DFT results

Task: estimate the r2SCAN meta-GGA result for InGaAsSb (space group Pmm2) (+0.75% (010) biaxial strain).
Answer: unit cell dimension a 4.332 Å, lattice constant b 4.320 Å, lattice parameter c 6.200 Å, ρ_calc 5.455 g cm⁻³, ⟨d_NN⟩ 2.601 Å and shortest In–neighbor distance in the first coordination shell 2.660 Å

Q: What does HSE06@PBE give for GaAl3N4 (space group Cm) (+1% biaxial strain in the (001) plane, other dimensions held)?
A: The computed energy band gap is 4.66 eV.
When Al0.75Ga0.25N (alloy, wurtzite, P63mc) is measured, the band gap is 5.25 eV (film, 300 K, deep-UV photoluminescence).

Q: What does PET-MAD-S 1.6 (machine-learned potential) give for Ga4Al3As7 (space group R3m)?
A: The frequency of the lowest Γ-point optical mode (negative values denote imaginary frequencies) is 35.22 cm^-1.

Task: estimate the GGA-PBE result for ScVPSb (space group P63mc) (under +2.25% shear between [0001] and [11-20]) (remark: doubtful).
Answer: density of states N(E) averaged over approximately E_F ± 0.2 eV 0.336 states/eV per atom

Task: estimate the AM05 result for Y3InN4 (space group R-3m).
Answer: computed minimum vertical band gap 1.390 eV

Q: What does GGA-PBE give for CaHCl (space group P63/mmc)?
A: The computed minimum vertical band gap is 3.734 eV.

Q: What does HSE06 hybrid DFT give for AsSbSeTe2 (space group Cm) (remark: doubtful: the step to a band edge, which was taken from another method's bands, may not hold here)?
A: The computed minimum vertical band gap is 0.510 eV.

Task: estimate the r²SCAN+rVV10 result for ZrTiCo2As2 (space group P-4m2).
Answer: volume 15.2 Å³/atom

Q: What does GGA-PBE give for CsCl-type MgAg?
A: The density of states N(E) averaged over approximately E_F ± 0.2 eV is 0.294 states/eV per atom, the mean magnitude of the group velocity on the Fermi surface is 12.80 10⁵ m/s, the direction-averaged Drude plasma frequency is 8.398 eV and the mean ρ_0 × λ over crystal directions is 9.325 10⁻¹⁶ Ω m².

Q: What does rev-vdW-DF2 give for SnWSeTe3 (space group P3m1)?
A: The unit cell dimension a is 3.607 Å, the lattice parameter c is 14.50 Å, the ρ_calc is 7.764 g cm⁻³, the ⟨d_NN⟩ is 2.822 Å, the shortest Sn–neighbor distance in the first coordination shell is 2.700 Å and the distance from tin to the furthest atom in its first coordination sphere is 2.700 Å.

Task: estimate the TPSS result for BaNi2PAs (space group P4mm) (alternating spin-up and spin-down (100) planes) (remark: doubtful).
Answer: density of states N(E) averaged over approximately E_F ± 0.4 eV 0.703 states/eV per atom

Q: What does GGA-PBE give for PbMgSSe (space group P3m1) (using the PbCdSSe cell parameters)?
A: The ⟨d_NN⟩ is 2.680 Å and the mean Mg-site bond distance (CN = 4) is 2.638 Å.